First-principles data

crystal & symmetry & case & method & remark & result & lab value \\
\hline
CsK2RbAu2P2 & Pm & +2% biaxial strain in the (001) plane, other dimensions held & PET-MAD-S 1.6 (machine-learned potential) & - & frequency of the lowest Γ-point optical mode (negative values denote imaginary frequencies) 35.43 cm^-1 & - \\
hexagonal close-packed Ca & - & - & PBEsol & - & atomic volume 40.8 A^3/atom & Ca (Fm-3m): volume 43.63 Å³/atom (299 K, diffraction) \\
orthorhombic Ag2Sr2AsPO8 & Amm2, No. 38 & - & MACE-MPA-0 (machine-learned potential) & - & atomic volume 15.3 A^3/atom & - \\
half-Heusler TiPtGe & F-43m & -3% biaxial strain in the (110) plane & N12-SX & - & computed smallest valence-to-conduction band gap at the same k-point 2.471 eV & - \\
ZnTe & F-43m & - & PET-OMat-S (machine-learned potential) & - & atomic volume 29.5 A^3/atom & volume 28.22 Å³/atom (diffraction) \\
Heusler HfPd2Sn & Fm-3m & - & r²SCAN & - & DOS near EF (about ±0.2 eV) 0.373 states/eV per atom; mean Fermi speed 5.604 10⁵ m/s & - \\
monoclinic TlGaMgSe2Te2 & C2, No. 5 & sheared by +4.5% between the [001] and [010] axes & r2SCANh & - & computed band-gap energy 1.30 eV & - \\
orthorhombic ordered BaSe0.25Te0.75 & Pmmm, No. 47 & - & r²SCAN & - & frequency of the lowest Γ-point optical mode (negative values denote imaginary frequencies) 44.15 cm^-1; average electronic part of the relative permittivity 5.192; static refractive index n(0) averaged over directions 2.279 & - \\
tetragonal Zn2HgBeTe4 & P-4m2, No. 115 & - & r2SCAN+D4 & - & hole effective mass (harmonic mean over directions) 0.223 m_0 & - \\
monoclinic CuAs3O8 & C2/m, No. 12 & - & HSE06 & doubtful: it relaxed to a cell whose proportions differ from the given one's by over 8% & computed band-gap energy 1.58 eV & - \\
tetragonal Ag2SrTe2 & I4/mmm, No. 139 & - & HSE03 & - & computed band-gap energy 1.10 eV & - \\
tetragonal Al2TiMo & P4/mmm, No. 123 & - & PBEsol & - & atomic volume 15.2 A^3/atom & - \\
cubic Al7Hf & Fm-3m, No. 225 & - & PET-OMat-S (machine-learned potential) & without LO-TO splitting & ω_max(Γ) 318 cm^-1 & - \\
HfNi2As2 & P-3m1 & - & HSE06 & - & computed band-gap energy 0.00 eV & - \\
orthorhombic Ge2Sn4SiC & Amm2, No. 38 & +1.6% strain applied along the [100] axis & HSE06 & without LO-TO splitting & ω_max(Γ) 516 cm^-1 & - \\
Cs2PdH4 & P42/mnm & +1.2% uniaxial strain along [001] & PET-OMAD-S (machine-learned potential) & - & atomic volume 23.4 A^3/atom & - \\